Task: estimate the r2SCAN+D3(BJ) result for SiPI in Ima2.
Answer: computed energy band gap 0.39 eV

Task: estimate the PET-OMat-S (machine-learned potential) result for B2PN in P-4m2, tetragonal (biaxially strained by -2.4% in the (001) plane).
Answer: mean atomic volume 8.5 Å^3/atom

Q: What does PET-OMat-S (machine-learned potential) give for Co7GeSi in P3m1, trigonal (P = 6 GPa)?
A: The mean atomic volume is 10.8 Å^3/atom.

Q: What does r²SCAN give for purple plague (AuAl2) in Fm-3m?
A: The bulk modulus B is 119 GPa.

Q: What does PBE give for Al4NP3 in R3m, rhombohedral (in the Ga4NP3 lattice)?
A: The bulk modulus B is 85 GPa.

As measured, Pd (Fm-3m) has a C44 of 71.6 GPa (single crystal, 298 K), a Poisson's ratio of 0.394 (fcc, 298 K, annealed), a longitudinal speed of sound of 4.68 km/s, a transverse speed of sound of 1900 m/s (fcc) and a Debye temperature of 270 K (resistivity, high-temperature value, from about a third of theta to theta).
Task: estimate the PBEsol result for Pd.
Answer: c44 75.96 GPa, ν_VRH 0.380, longitudinal wave velocity of the polycrystalline aggregate 4.751 km/s, v_t (polycrystal) 2.090 km/s and Debye temperature derived from elastic moduli 287.7 K

Measurements on Au (P63/mmc) find a volume of 17.77 Å³/atom (diffraction).
Task: estimate the MACE-MPA-0 (machine-learned potential) result for hcp Au in P63/mmc.
Answer: mean atomic volume 18.1 Å^3/atom

Q: What does PBEsol give for cubic perovskite KSnI3 in Pm-3m, cubic (P = 6 GPa)?
A: The mean atomic volume is 37.4 Å^3/atom.

Task: estimate the GFN1-xTB (tight binding) result for ordered Hf0.25Zr0.75S2 in I-42m, tetragonal (P = 0.5 GPa).
Answer: hole effective mass (harmonic mean over directions) 1.035 m0

Measurements on unstrained MnSnO3 (R-3) find a volume of 12.02 Å³/atom (diffraction).
Task: estimate the MACE-MPA-0 (machine-learned potential) result for ilmenite-type MnSnO3 (biaxially strained by -1.5% in the (0001) plane).
Answer: mean atomic volume 12.4 Å^3/atom

Task: estimate the PBE result for RbKMnF4 in I4mm, tetragonal (+3% biaxial strain in (100), no Poisson relaxation).
Answer: hole effective mass (harmonic mean over directions) 1.321 m0, highest spin magnetic moment among all atomic sites 4.466 μB and ⟨σ_∥⟩ (tension positive) 2.188 GPa

Q: What does PBE give for BaHfInSi2 in Cmmm?
A: The mean density of states in a window of roughly ±0.2 eV centred on E_F is 0.394 states/eV per atom.

Q: What does r²SCAN give for NbVO4 in Cmmm, orthorhombic?
A: The magnetization M is 0.33 μB/atom.

Experimentally, LiInSe2 (Pna21) has a band gap of 2.86 eV.
Q: What does PBE0@PBE give for chalcopyrite LiInSe2?
A: The computed energy band gap is 3.14 eV.

Q: What does vdW-DF-C09 give for TiNiAl2 in Pmc21?
A: The computed energy band gap is 0.00 eV.

In the lab, unstrained Ag (P63/mmc) shows a volume of 17.81 Å³/atom (diffraction).
Task: estimate the optB88-vdW result for 2H-Ag (biaxially strained by +1.2% in the (10-10) plane).
Answer: mean atomic volume 17.7 Å^3/atom

Q: What does PBE give for TaNbCo6 in P4/mmm (+1.6% uniaxial strain along [001])?
A: The a-axis lattice constant is 3.614 Å, the c lattice constant is 7.379 Å, the crystallographic density D_x is 10.81 g/cm^3, the mean nearest-neighbour distance is 2.555 Å, the min. Nb–1NN distance is 2.555 Å and the longest Nb bond length in the first coordination shell is 2.581 Å.

Q: What does PBE+D3(BJ) give for ordered Ta0.5Nb0.5WS2Se2 in P-6m2, hexagonal (biaxially strained by -0.8% in the (0001) plane)?
A: The computed energy band gap is 0.00 eV.

Q: What does PBE+D3(BJ) give for GaS in P63/mmc, hexagonal (starting model isostructural with NiAs)?
A: The mean atomic volume is 17.8 Å^3/atom.

Task: estimate the PBEsol result for ordered Ta0.5Nb0.5C in P4/mmm, tetragonal (biaxially strained by +0.75% in the (110) plane).
Answer: lattice strain Δd/d_0 of the (110) planes -0.240 %

Q: What does HSE06 give for FePS3 in C2/m, monoclinic (remark: not the ground state; doubtful: the step to a band edge, which was taken from another method's bands, may not hold here)?
A: The computed energy band gap is 2.67 eV.

Q: What does rSCAN give for ordered Ga0.5Al0.5Sb in P-4m2, tetragonal (remark: doubtful: it includes the strain energy of another functional's geometry)?
A: The E_f is -0.25 eV/atom.

Q: What does PBE+U give for AgNiTi2F11 in C2/m, monoclinic?
A: The mean atomic volume is 13.5 Å^3/atom.

Task: estimate the PBEsol result for Cu4TiS4 in I-42m, tetragonal (biaxially strained by -4.5% in the (001) plane) (remark: doubtful).
Answer: hole effective mass (harmonic mean over directions) 1.148 m0